HSE06 hybrid DFT predicts that ZrPd in P4/nmm has an E_f of -0.72 eV atom⁻¹. When ZrPd (Cm) is measured, the formation enthalpy is -122.6 kJ/mol (high-temperature mixing calorimetry at 1400 K). r²SCAN+rVV10 gives Ti2MoSe2Te4 in P3m1 (remark: doubtful: it includes the strain energy of another functional's geometry) an E_f of -0.69 eV atom⁻¹. r2SCAN meta-GGA gives KInS in Cmcm an E_f of -0.99 eV atom⁻¹. r2SCAN meta-GGA gives Pt4Cu3Sn in I4/mmm an E_f of -0.30 eV atom⁻¹. RPA@r²SCAN gives Ni3In2 in P-3m1 (remark: doubtful: it includes the strain energy of another functional's geometry) an E_f of 0.00 eV atom⁻¹. HSE06 hybrid DFT predicts that Y4HfN5 in I4/m (remark: doubtful: it includes the strain energy of another functional's geometry) has an E_f of -1.91 eV atom⁻¹. BEEF-vdW predicts that Sc2Sb2S3Te3 in P2/m has an E_f of -0.86 eV atom⁻¹. SevenNet-0 (machine-learned potential) predicts that NbSn2 in Fddd has an E_f of -0.17 eV atom⁻¹. HSE06+D3(BJ) predicts that Li2HfBr6 in P-31m (remark: doubtful: it includes the strain energy of another functional's geometry) has an E_f of -1.84 eV atom⁻¹. r²SCAN+D3(BJ) gives V5S2 in I4/mmm an E_f of -0.66 eV atom⁻¹. RPA@r²SCAN predicts that AlTaO4 in Cmcm has an E_f of -2.99 eV atom⁻¹. DFT (PBEsol) predicts that Sr2Au3AlSi4 in P-4m2 has an E_f of -0.53 eV atom⁻¹. LAK predicts that Pb5SiO8 in P-1 (remark: doubtful: it includes the strain energy of another functional's geometry) has an E_f of -1.61 eV atom⁻¹. HSE06 hybrid DFT gives InBi in P42/mnm an E_f of -0.01 eV atom⁻¹. r²SCAN+SOC predicts that Mg5RhCu in P4/mmm has an E_f of -0.13 eV atom⁻¹. MS-B86bl gives Ta2Pb in I4/mmm an E_f of 0.30 eV atom⁻¹.